{"compound": "Pb4F4I3Br", "space_group": "I4mm", "method": "r2SCAN+rVV10", "volume [Å³/atom]": 25.4}
{"compound": "AgCuCdSiTe4", "space_group": "I-4", "system": "+1% (110) biaxial strain", "method": "hybrid DFT (HSE06)", "volume [Å³/atom]": 30.3}
{"compound": "La2NiRhGe6", "space_group": "Amm2", "method": "DFT (r2SCAN)", "volume [Å³/atom]": 19.3}
{"compound": "BaIBr", "space_group": "Pnma", "method": "hybrid DFT (HSE06)", "volume [Å³/atom]": 37.9}
{"compound": "NiBi2", "space_group": "C2/m", "system": "pressurized to 1 GPa", "method": "HSEsol", "volume [Å³/atom]": 22.3}
{"compound": "chalcopyrite AgGaS2", "space_group": "I-42d", "method": "r2SCAN+D3(BJ)-ATM", "volume [Å³/atom]": 21.3, "observed": "volume 21.15 Å³/atom (diffraction)"}
{"compound": "Cs2SnH6", "space_group": "P-3m1", "method": "hybrid DFT (HSE06)", "volume [Å³/atom]": 18.6}
{"compound": "CaInBi2", "space_group": "C2/m", "method": "hybrid DFT (HSE06)", "volume [Å³/atom]": 29.5}
{"compound": "ScSi2", "space_group": "P6/mmm", "method": "DFT (r2SCAN)", "volume [Å³/atom]": 16.9, "observed": "volume 15.02 Å³/atom (diffraction)"}
{"compound": "Hg2Zn3S4Se", "space_group": "R3m", "method": "DFT (PBEsol)", "volume [Å³/atom]": 22.1}
{"compound": "LiMg3Sc4Pt4", "space_group": "P-1", "method": "DFT (PBEsol)", "volume [Å³/atom]": 17.9}
{"compound": "ordered In0.5Al0.5N", "space_group": "P3m1", "system": "+1% (11-20) biaxial strain", "method": "OFR2", "volume [Å³/atom]": 13.1}